Simulation summary

r²SCAN+rVV10 gives Ba2MgGa2As4 [C2/m] (at 300 K) a lattice thermal conductivity κ_L in the a direction of 0.90 W/(m K), a κ_ph ∥ b of 1.9 W/(m K) and a phonon thermal conductivity parallel to c of 1.0 W/(m K).

r2SCAN meta-GGA gives BaGa4O7 [P6_3/m, hexagonal] (at 600 K) a lattice thermal conductivity κ_L in the a direction of 3.0 W/(m K), a κ_ph ∥ b of 3.0 W/(m K) and a phonon thermal conductivity parallel to c of 3.0 W/(m K).

r2SCAN meta-GGA predicts that indium(II) sulfide [Pnnm, orthorhombic] (at 300 K) has a phonon thermal conductivity (κ_ph) of 6.4 W/(m K), a κ_lat without phonon-isotope scattering of 6.4 W/(m K), a lattice thermal conductivity of a polycrystal with 100 nm grains of 3.3 W/(m K), a thermal diffusivity of the lattice of 4.1 mm²/s, a volumetric heat capacity at constant volume of 1.55 MJ/(m³ K) and a heat-capacity-weighted anharmonic phonon linewidth as a percentage of frequency of 1.7.

r2SCAN meta-GGA predicts that SrCa2O3 [P-3m1] (at 300 K) has a lattice thermal conductivity κ_L in the a direction of 9.5 W/(m K), a κ_ph ∥ b of 9.5 W/(m K) and a phonon thermal conductivity parallel to c of 8.2 W/(m K).

r2SCAN meta-GGA gives Na4OI2 [I4/mmm, tetragonal] (at 300 K) a lattice thermal conductivity κ_L in the a direction of 1.5 W/(m K), a κ_ph ∥ b of 1.5 W/(m K) and a phonon thermal conductivity parallel to c of 0.84 W/(m K).

r²SCAN+rVV10 gives CaZn2Sb2 [P-3m1, trigonal] (at 300 K) a phonon thermal conductivity (κ_ph) of 3.3 W/(m K), a κ_lat without phonon-isotope scattering of 3.3 W/(m K), a lattice thermal conductivity of a polycrystal with 100 nm grains of 2.4 W/(m K), a thermal diffusivity of the lattice of 2.1 mm²/s, a volumetric heat capacity at constant volume of 1.60 MJ/(m³ K) and a heat-capacity-weighted anharmonic phonon linewidth as a percentage of frequency of 2.9. Experiment gives CaZn2Sb2 (P-3m1) a thermal conductivity of 2.37 W/(m K) (295 K, less the electrons' part).

r2SCAN meta-GGA gives ZnMnGa4S8 [P-4, tetragonal] (at 600 K) a phonon thermal conductivity (κ_ph) of 5.3 W/(m K), a κ_lat without phonon-isotope scattering of 5.3 W/(m K), a lattice thermal conductivity of a polycrystal with 100 nm grains of 3.1 W/(m K), a thermal diffusivity of the lattice of 2.8 mm²/s, a volumetric heat capacity at constant volume of 1.88 MJ/(m³ K) and a heat-capacity-weighted anharmonic phonon linewidth as a percentage of frequency of 2.2.

r2SCAN meta-GGA gives CuCd2(PO4)2 [P-1, triclinic] (at 300 K) a lattice thermal conductivity κ_L in the a direction of 4.0 W/(m K), a κ_ph ∥ b of 4.0 W/(m K) and a phonon thermal conductivity parallel to c of 3.8 W/(m K).